Simulation summary

TaV3CN (Cm) | PET-OMat-S (machine-learned potential) | lowest optical phonon frequency at Γ (imaginary shown as negative): 161.4 cm-1
TaAlCa2O6 (Fm-3m), constrained to the Sr2AlTaO6 lattice | SevenNet-0+D3(BJ) (machine-learned potential) | lowest optical phonon frequency at Γ (imaginary shown as negative): -178.9 cm-1
brookite TiO2 (Pbca), +1.6% uniaxial strain along [001], other dimensions held | r²SCAN+D3(BJ)-ATM | lowest optical phonon frequency at Γ (imaginary shown as negative): 115.4 cm-1 | mean electronic dielectric constant ε∞: 6.332 | long-wavelength index of refraction (isotropic average): 2.516 [experimental value: unstrained TiO2 (P42/mnm): electronic permittivity = 6.34 (average over crystal directions); unstrained TiO2 (brookite, Pbca): refractive index = 2.623 (at 589 nm, polarization-averaged)]
MnCo2Ga3 (P4/mmm), -2.4% biaxial strain in the (110) plane | PET-OMat-S (machine-learned potential) | lowest optical phonon frequency at Γ (imaginary shown as negative): 97.41 cm-1
β-PdBi2 | r²SCAN | lowest optical phonon frequency at Γ (imaginary shown as negative): 36.08 cm-1
Fe2MnSi (Fm-3m) | PET-OMat-S (machine-learned potential) | lowest optical phonon frequency at Γ (imaginary shown as negative): 269.1 cm-1
Z-phase CrTaN (P4/nmm), -1.5% (001) biaxial strain | HSE | lowest optical phonon frequency at Γ (imaginary shown as negative): 116.3 cm-1
BaMgAsBr (P4/nmm), -1% biaxial strain in the (110) plane | r²SCAN | lowest optical phonon frequency at Γ (imaginary shown as negative): 45.28 cm-1 | mean electronic dielectric constant ε∞: 6.243 | long-wavelength index of refraction (isotropic average): 2.499
cubic perovskite CsMgCl3 (Pm-3m), at 4 GPa | GGA-PBEsol | lowest optical phonon frequency at Γ (imaginary shown as negative): 95.15 cm-1 | mean electronic dielectric constant ε∞: 3.243 | long-wavelength index of refraction (isotropic average): 1.801 | birefringence Δn (ne − no): 0.000
FeLa3Sb (P4mm) | MACE-MPA-0 (machine-learned potential) | lowest optical phonon frequency at Γ (imaginary shown as negative): 50.55 cm-1
Sb2Se2Te (R3m), uniaxial strain ε = -2% along [0001] | r²SCAN+D3(BJ) | lowest optical phonon frequency at Γ (imaginary shown as negative): 46.52 cm-1
Ti3Au (P4/mmm), +1% biaxial strain in the (001) plane | HSE12s | lowest optical phonon frequency at Γ (imaginary shown as negative): 101.4 cm-1
SnGaV4C2 (P-6m2), constrained to the V4GaGeC2 lattice | PET-OMat-S (machine-learned potential) | lowest optical phonon frequency at Γ (imaginary shown as negative): 94.94 cm-1
alpha-Al4SiC4 | HSE | lowest optical phonon frequency at Γ (imaginary shown as negative): 84.67 cm-1
ZnHg5Se2Te4 (P3m1), constrained to the Cd5ZnSe2Te4 lattice | r²SCAN | lowest optical phonon frequency at Γ (imaginary shown as negative): 14.21 cm-1
NbSiP (P4/nmm), +1.5% shear strain between [001] and [110] | PET-OMAD-S (machine-learned potential) | lowest optical phonon frequency at Γ (imaginary shown as negative): 142.2 cm-1
Li4Cs4PoTe3 (I4mm) | PET-MAD-S 1.6 (machine-learned potential) | lowest optical phonon frequency at Γ (imaginary shown as negative): 46.85 cm-1
RbK2NaI4 (P2/m) | HSE | lowest optical phonon frequency at Γ (imaginary shown as negative): 29.45 cm-1
PtAsO2F6 (Cmmm) | r²SCAN+D3(BJ) | lowest optical phonon frequency at Γ (imaginary shown as negative): -150.9 cm-1
ordered CsBa0.25Sr0.75Bi (I-42m), -0.8% (001) biaxial strain | r²SCAN | lowest optical phonon frequency at Γ (imaginary shown as negative): 26.36 cm-1
BaMgAu2Ga (I-4m2) | PET-OMat-S (machine-learned potential) | lowest optical phonon frequency at Γ (imaginary shown as negative): 56.25 cm-1
cinnabar-type cadmium(II) telluride (P3121) | GGA-PBEsol | lowest optical phonon frequency at Γ (imaginary shown as negative): 14.37 cm-1
strontium scandate (P21/m) | SevenNet-0 (machine-learned potential) | lowest optical phonon frequency at Γ (imaginary shown as negative): 77.81 cm-1
Ca2Sr2P2S (I4/mmm) | DFT-LDA | lowest optical phonon frequency at Γ (imaginary shown as negative): -65.89 cm-1
InSbSeTe2 (C2/m) | rVV10 | lowest optical phonon frequency at Γ (imaginary shown as negative): 38.26 cm-1
Cu4As (I4/m) | HSE | lowest optical phonon frequency at Γ (imaginary shown as negative): 105.8 cm-1
La2ZrInO (P4/mmm) | MACE-MPA-0 (machine-learned potential) | lowest optical phonon frequency at Γ (imaginary shown as negative): 53.31 cm-1
PtN2O2 (R-3m) | HSE06+D3 | lowest optical phonon frequency at Γ (imaginary shown as negative): 48.31 cm-1
GaHgAsS (R3m) | PET-MAD-S 1.6 (machine-learned potential) | lowest optical phonon frequency at Γ (imaginary shown as negative): 33.77 cm-1 | mean κ_lat (T = 300 K): 3.284 W/(m·K) | κL perpendicular to c at 300 K: 3.729 W/(m·K) | κL,c(300 K): 2.395 W/(m·K) | mean phonon thermal conductivity κph at 300 K, excluding phonon-isotope scattering: 3.309 W/(m·K)
delafossite AgAlO2 (R-3m) | GGA-PBEsol | lowest optical phonon frequency at Γ (imaginary shown as negative): 99.66 cm-1 | mean κ_lat (T = 300 K): 43.69 W/(m·K) | κL perpendicular to c at 300 K: 46.12 W/(m·K) | κL,c(300 K): 38.83 W/(m·K) | mean phonon thermal conductivity κph at 300 K, excluding phonon-isotope scattering: 44.20 W/(m·K)
MoSi2-type Au2Al (I4/mmm), -1% biaxial strain in the (001) plane | HSE12 | lowest optical phonon frequency at Γ (imaginary shown as negative): 88.09 cm-1
IrCo4 (R-3m) | GGA-PBEsol | lowest optical phonon frequency at Γ (imaginary shown as negative): 80.57 cm-1